DFT results

Compound & Symmetry & Functional & Remark & Elastic stiffness c33 [GPa] & Elastic stiffness c44 [GPa] & Elastic stiffness c66 [GPa] & measured \\
\hline
calcite-type manganese(II) carbonate & - & vdW-DF-cx & - & 119 & 40.7 & 59.0 & C33 133 GPa (Brillouin scattering), C44 44.5 GPa (Brillouin scattering), C66 66 GPa (Brillouin scattering) \\
hexagonal CrH & - & r2SCAN & - & 197 & 109 & 101 & - \\
nickelphosphide (Ni$_{3}$P) & - & r2SCAN+D4 & - & 306 & 71.4 & 84.4 & - \\
wurtzite InN & - & r2SCAN+D3 & - & 230 & 50.5 & 56.3 & InN (P63mc): C33 265 GPa (film, grazing-incidence inelastic x-ray scattering), C44 55 GPa (film, grazing-incidence inelastic x-ray scattering), C66 58 GPa (film, grazing-incidence inelastic x-ray scattering) \\
zinc-blende BP & - & LAK & - & 369 & 204 & 204 & C44 160 GPa (zincblende, 298 K, Brillouin scattering) \\
beta-NiAl & - & BEEF-vdW & - & 205 & 115 & 115 & C44 112 GPa (B2, single crystal, 298 K) \\
CeB$_{6}$ & Pm-3m & PBE+D3 & - & 501 & 75.4 & 75.4 & C44 81 GPa (CsCl-type) \\
rock-salt EuO & - & vdW-DF2 & - & 176 & 51.7 & 51.7 & C44 54.2 GPa (single crystal, 78 K, ultrasonic velocities) \\
K$_{2}$Mg(CO$_{3}$)$_{2}$ & R-3m & vdW-DF2 & - & 63.1 & 12.2 & 54.7 & - \\
CaTi2O4-type MgCr$_{2}$O$_{4}$ & - & r2SCAN+rVV10 & - & 394 & 134 & 138 & - \\
ZrSi$_{2}$ & Cmcm & PBE0 & perhaps far from converged in the k-mesh & 322 & 117 & 123 & - \\
Ti2GaN & P63/mmc & MS2 & - & 303 & 132 & 124 & - \\